Computed values

Compound  Space group  Theory  Remark  top zone-centre optical mode [cm-1]  measured
barium titanium oxide  P4bm  r²SCAN  without LO-TO splitting  741  BaTiO3 (P4mm): highest zone-centre phonon = 519 cm⁻¹ (polycrystal, Raman)
HfRb2As2  Ibam  r2SCAN+rVV10  without LO-TO splitting  240  -